ReVS₂Se₂ in P6̄m2; vdW-DF-cx; density of electronic states g(E) within roughly 0.2 eV on either side of the Fermi level: 0.879 states/eV per atom; largest local spin magnetic moment μ$_{spin}$: 0.000 μB
CaIn$_2$Te$_4$ in I422; HSE06; CBM effective mass: 0.23 m₀
Mg$_2$Ga$_2$S$_2$Se$_3$ in P$\bar{3}$m1; PBEsol+D3(BJ); formation energy per atom: -1.00 eV atom⁻¹
MgHg$_3$S$_4$ in R3m; r²SCAN; CBM effective mass: 0.06 m₀
ScNi$_5$ in P6/mmm; PBEsol; density ρ: 7.595 g/cm³; avg. NN distance r$_{NN}$: 2.411 Å; unit-cell parameter a: 4.677 Å; cell length c: 3.906 Å; first-shell ⟨d⟩ at the Ni site: 2.362 Å; vs experiment: a = 4.69, c = 3.887 Å (diffraction)
Co4NiAl3 in P4mm, +3.38% shear strain between [001] and [100]; EAM (force field); strain energy E$_s$: 5.792 meV per atom; shear stress: 4.558 GPa
Co$_2$HfZr$_2$S$_8$ in C2/m; PET-OMat-S (machine-learned potential); atomic volume: 18.8 Å³ per atom
stannite-type Cu$_2$ZnSiS$_4$; r²SCAN; theoretical min. direct gap: 1.682 eV; vs experiment: Cu2ZnSiS4 (wurtz-stannite, Pmn21): smallest direct gap 3.32 eV (300 K)
Hg$_2$Pb$_2$SnSe$_5$ in I4/mmm, under 4 GPa; r²SCAN; density of electronic states g(E) within roughly 0.2 eV on either side of the Fermi level: 0.196 states/eV per atom
TlAgPtF$_6$ in P312; r²SCAN; B$_0$: 26 GPa
UAgGa in P6$_3$/mmc; r²SCAN; formation energy per atom: -0.16 eV atom⁻¹
Sr$_2$SnH$_8$ in C2/m, (001) plane strained biaxially by -1%; HSE06; atomic volume: 14.5 Å³ per atom
Ti$_2$Ta$_2$N$_3$ in I4/mmm; PET-OMat-S (machine-learned potential); atomic volume: 11.4 Å³ per atom
YTaN$_2$O in Pmc2$_1$, under 10 GPa; SOGGA; CBM effective mass: 1.33 m₀
wurtzite InSb in P63mc, -2.4% uniaxial strain along [0001]; PBEsol; strain energy E$_s$: 4.676 meV per atom; axial stress under uniaxial loading (tensile positive): -1.701 GPa
orthorhombic SrCuO$_2$, +1% axial strain in the [010] direction; r²SCAN; first-shell O bond distance (max.): 1.960 Å; average strain perpendicular to the loading direction: -0.373 %